{"compound": "MgZn5Te6", "space_group": "P3m1", "method": "DFT (PBEsol)", "V/N [Å³/atom]": 29}
{"compound": "Zn2MoO4", "space_group": "C2/c", "method": "PET-OMat-S+D3(BJ) (machine-learned potential)", "V/N [Å³/atom]": 13}
{"compound": "Sn3CdO4", "space_group": "R-3m", "method": "DFT (r2SCAN)", "V/N [Å³/atom]": 16}
{"compound": "NaInO2 (sodium indate)", "space_group": "R-3m", "system": "-1.6% [1-100] uniaxial strain", "method": "DFT (r2SCAN)", "V/N [Å³/atom]": 12}
{"compound": "ScSn2TaO6", "space_group": "P4/mmm", "method": "DFT (r2SCAN)", "V/N [Å³/atom]": 13}
{"compound": "Hf2OsPdP2", "space_group": "P-4m2", "method": "TPSS", "V/N [Å³/atom]": 18}
{"compound": "ZrPdAg", "space_group": "I4mm", "method": "DFT (PBEsol)", "V/N [Å³/atom]": 17}
{"compound": "ordered Ge0.25Sn0.75Te0.25Se0.75", "space_group": "Immm", "method": "DFT (r2SCAN)", "V/N [Å³/atom]": 28}
{"compound": "SrCaNI", "space_group": "P63mc", "method": "PET-OMat-S (machine-learned potential)", "V/N [Å³/atom]": 25}
{"compound": "CrAl12", "space_group": "Im-3", "method": "vdW-DF3-opt2", "V/N [Å³/atom]": 16}
{"compound": "Cu2Al9", "space_group": "P21/c", "method": "SevenNet-0 (machine-learned potential)", "V/N [Å³/atom]": 16}
{"compound": "YNiSb", "space_group": "F-43m", "method": "DFT (LDA)", "V/N [Å³/atom]": 20, "measured": "volume = 20.96 Å³/atom (diffraction)"}
{"compound": "Mn3CoNi12", "space_group": "P4/mmm", "method": "MEAM (force field)", "V/N [Å³/atom]": 11}
{"compound": "Ge7S5Se2", "space_group": "R-3m", "system": "at 4 GPa", "method": "DFT (PBEsol)", "V/N [Å³/atom]": 19}
{"compound": "Cr3Ni", "space_group": "Pm-3n", "system": "(001) in-plane biaxial strain of +1%", "method": "PET-OMat-S (machine-learned potential)", "V/N [Å³/atom]": 11}
{"compound": "Cu2ZnSnS4 (CZTS)", "space_group": "I-42m", "system": "+0.75% [110] uniaxial strain", "method": "DFT (PBEsol)", "V/N [Å³/atom]": 19, "measured": "unstrained Cu2ZnSnS4 (I-4): volume = 20.02 Å³/atom (293 K, diffraction)"}